Simulation summary

We ran SCC-DFTB (tight binding) on the (111) surface of Ag (Fm-3m) (4.8 Å film) and found that its density of states N(E) averaged over approximately E<sub>F</sub> ± 0.2 eV is 0.346 states/eV per atom.

We ran DFT (PBE) on In<sub>Hg</sub> in Hg<sub>2</sub>ZnTe<sub>3</sub> (C2) (1 of 8 replaced) and found that its substitution energy is 0.2 eV.

We ran DFT (PBE) on WSn<sub>2</sub> (P6<sub>2</sub>22) and found that its atomic volume is 20 Å³ per atom.

We ran r2SCAN meta-GGA on Se<sub>i</sub><sup>0</sup> in ordered SnSe<sub>0.5</sub>Te<sub>0.5</sub> (R-3m) (28-atom supercell, referenced to the pure elements) (remark: doubtful: it includes the strain energy of another functional's geometry) and found that its E<sub>f</sub> is 2.0 eV.

When rhombohedral GaF<sub>3</sub> is calculated with PET-MAD-S 1.6 (machine-learned potential), the bulk elastic modulus is 42 GPa. Experiment gives GaF3 (R-3c) a bulk modulus of 28 GPa (powder, angle-dispersive X-ray diffraction up to 10 GPa).

When O substituting for N in Hf2CN (P4/mmm) (1 in 8) is calculated with DFT (PBE), the density of states N(E) averaged over approximately E<sub>F</sub> ± 0.4 eV is 0.230 states/eV per atom.

We ran DFT (PBE) on zinc-blende AlAs(1 1 0) surface (F-43m) (12.2 Å thick) and found that its surface energy per unit area is 0.7 J m-2.

When V<sub>N</sub><sup>0</sup> (site 2 of 4) in Ge<sub>2</sub>SiN<sub>4</sub> (Cc) (28-atom supercell) is calculated with DFT-LDA (remark: doubtful), the net spin magnetic moment per cell is 0.312 μ_B and the maximum spin magnetic moment on a single atom is 0.068 μ_B.

When the (11-20) surface of YAlN2 (R-3m) (9.6 Å film) is calculated with PET-MAD-S 1.6+D3(BJ) (machine-learned potential), the surface energy per unit area is 2.1 J m-2.

We ran HSE06 hybrid DFT on spinel GeFe<sub>2</sub>O<sub>4</sub> and found that its maximum spin magnetic moment on a single atom is 3.494 μ_B. When it is measured, the ordered moment is 4.05 μB (for Fe, the largest amplitude of a modulated moment, at 1.8 K, by neutron diffraction, on a powder).

We ran SevenNet-l3i5 (machine-learned potential) on NaLiGa<sub>2</sub>Te<sub>4</sub>(1 0 0) surface (I-4) (10.1 Å thick) and found that its surface energy per unit area is 0.3 J m-2.

When the (110) surface of rock-salt YBi (Fm-3m) (8.8 Å film) is calculated with r2SCAN meta-GGA, the work function φ is 3.8 eV.